* orthorhombic Sb2O3 [Pccn, orthorhombic]: MACE-MPA-0 (machine-learned potential) atomic volume 19 Å3/atom [experiment: volume 16.50 Å³/atom (diffraction)]
* CoGaGe [F-43m, cubic]: HISS atomic volume 14 Å3/atom
* Nb2AlC MAX phase [P63/mmc, hexagonal]: r2SCAN atomic volume 15 Å3/atom
* NbNi2Si3 [P-4m2, tetragonal]: r²SCAN+rVV10 atomic volume 14 Å3/atom
* Mg2CdZnO4 [P-4m2, tetragonal], ε_[001] = +1%, uniaxial: r2SCAN atomic volume 13 Å3/atom
* ZrNbP2 [R3m]: HSE06 atomic volume 17 Å3/atom
* SrCuO6I [P312, trigonal], ε_[1-100] = +0.75%, uniaxial: HSE06 atomic volume 14 Å3/atom
* AgPdO2 [Pmmm, orthorhombic]: PBEsol atomic volume 13 Å3/atom